First-principles data

We ran GFN1-xTB (tight binding) on orthorhombic Cu3Cl2Br (Immm, no. 71) and found that its me* is 0.27 m0.

We ran r2SCAN meta-GGA on MgCd2ZnO4 (P3m1) and found that its calculated bandgap energy is 0.51 eV.

We ran HSE06@PBE on trigonal MgZn2O3 (P-3m1, no. 164) and found that its calculated bandgap energy is 3.76 eV. Experimentally, MgZn2O3 (alloy, P63mc) has a band gap of 3.99 eV (film, optical transmission).

When monoclinic ZrCl4 (C2/c, no. 15) is calculated with optB88-vdW, the formation energy is -2.10 eV/atom. Experimentally, ZrCl4 (P2/c) has a formation enthalpy of -233 kcal/mol (298 K).

When RbH2PO3Te (Cm) is calculated with MACE-MPA-0 (machine-learned potential), the formation energy is -1.50 eV/atom.

When rhombohedral Sc2GeHfO6 (R-3, no. 148) (at 3 GPa) is calculated with GGA-PBE, the calculated Eg^dir is 2.888 eV.

We ran HSE06@PBE on alpha-MgCl2 (R-3m, no. 166) (at 2 GPa) and found that its calculated Eg^dir is 7.027 eV. When MgCl2 (R-3m) at ambient pressure is measured, the band gap is 9.2 eV.

We ran GGA-PBE on YGaAlN3 (Cm) (+0.75% uniaxial strain along [001]) and found that its calculated bandgap energy is 2.49 eV.

When cubic BaTiO3 (+2% uniaxial strain along [001]) is calculated with PET-MAD-S 1.6+D3(BJ) (machine-learned potential), the strain-induced change in total energy is 3.824 meV atom⁻¹ and the uniaxial stress (tension positive) is 4.747 GPa.

We ran RPBE on LiAsO3 (R-3c) and found that its calculated Eg^dir is 2.578 eV.

We ran r2SCAN meta-GGA on orthorhombic In4PAs3 (Fmm2, no. 42) (remark: doubtful: it includes the strain energy of another functional's geometry) and found that its total energy with respect to the Pmm2-ordered phase is -0.572 meV atom⁻¹.

When orthorhombic Sr2TiHfO6 (Amm2, no. 38) (-2% biaxial strain in the (001) plane) is calculated with GGA-PBE, the lattice parameter a is 7.841 angstrom, the b is 5.650 angstrom, the unit-cell edge length c is 5.910 angstrom, the density is 6.312 g/cm^3, the mean nearest-neighbor separation is 2.073 angstrom and the shortest Sr nearest-neighbour distance is 2.660 angstrom.

We ran GGA-PBEsol on WMoSi2C4 (P3m1) (-0.5% biaxial strain in the (0001) plane) and found that its average volume per atom is 11.3 Å^3/atom.

We ran GGA-PBEsol on hexagonal TiSiC2 (P63mc, no. 186) (remark: without LO-TO splitting) and found that its highest phonon wavenumber at q = 0 (without LO–TO splitting) is 791 1/cm.

When a two-dimensional (2D) nanosheet of GeBiSbTe4 (-1.5% uniaxial strain along a shortest lattice vector) is calculated with DFT-LDA, the me* is 0.11 m0.

We ran PET-OMAD-S (machine-learned potential) on rhombohedral Ca2SrP2O8 (R-3m, no. 166) and found that its average volume per atom is 11.7 Å^3/atom.

When V3RuCo2Si3 (Imm2) is calculated with GGA-PBEsol, the maximum first-shell Ru–neighbour separation r_max is 2.501 angstrom.

When hexagonal Bi2InGaO6 (P-6m2, no. 187) (at 6 GPa) is calculated with DFT-LDA, the me* is 0.37 m0.

When monoclinic Pt2Ni2GeSi3 (Pm, no. 6) (-0.8% biaxial strain in the (001) plane) is calculated with GGA-PBEsol, the lattice parameter a is 5.279 angstrom, the b is 3.477 angstrom, the unit-cell edge length c is 5.945 angstrom, the density is 10.11 g/cm^3, the mean nearest-neighbor separation is 2.342 angstrom and the shortest Ni nearest-neighbour distance is 2.282 angstrom.

When orthorhombic SnSi3O8 (Immm, no. 71) (+1.5% biaxial strain in the (010) plane) is calculated with r2SCAN+D3(BJ)-ATM, the strain-induced change in total energy is 8.266 meV atom⁻¹ and the average in-plane normal stress (+ tensile, − compressive) is 9.703 GPa.

We ran B3LYP on zincblende LiF and found that its calculated Eg^dir is 10.43 eV. Measurements on LiF (Fm-3m) find a band gap of 13.7 eV (single crystal, direct).

When MgSc2HfO6 (Imm2) is calculated with GGA-PBE (remark: doubtful), the harmonic average of the effective mass of holes over crystal directions is 1.410 m0.

We ran PBE+D3(BJ) on LiAsF4 (C2/m) and found that its lowest optical-branch frequency at the BZ center (negative for an imaginary mode) is -238.7 1/cm, its average ε∞ is 2.742 and its isotropically averaged refractive index n(λ → ∞) is 1.656.

When InAl3O6 (Cm) is calculated with SevenNet-0 (machine-learned potential) (remark: without LO-TO splitting), the highest phonon wavenumber at q = 0 (without LO–TO splitting) is 775 1/cm.

We ran GGA-PBEsol on trigonal AgAuCuBi (P3m1, no. 156) and found that its electronic density of states near the Fermi level (within about 0.2 eV) is 0.361 states/eV per atom.

When hexagonal-diamond Ge (P63/mmc) is calculated with rSCAN (remark: doubtful: the gap is so narrow that the bands may be crossed or inverted), the calculated Eg^dir is 0.086 eV.

We ran r2SCAN+D3(BJ) on triclinic MoTe4Br (P-1, no. 2) (at 1 GPa) and found that its average volume per atom is 29.2 Å^3/atom.

When tetragonal Sr2GaTaO6 (I4/m, no. 87) (+1% biaxial strain in the (001) plane, other dimensions held) is calculated with mBJ (remark: doubtful), the harmonic average of the effective mass of holes over crystal directions is 1.703 m0.

When hexagonal Na2AgSn (P63/mmc, no. 194) is calculated with MACE-MPA-0 (machine-learned potential), the formation energy is -0.16 eV/atom.

When tetragonal Mg2CdHg2Se5 (I-4m2, no. 119) is calculated with DFT-LDA, the formation energy is -0.67 eV/atom.

When Pb2Zn2SeSTe2 (P3m1) is calculated with GGA-PBEsol, the me* is 0.31 m0.

We ran PBE+D3(BJ) on monoclinic KCuH2O2 (C2, no. 5) (remark: without LO-TO splitting) and found that its highest phonon wavenumber at q = 0 (without LO–TO splitting) is 3550 1/cm.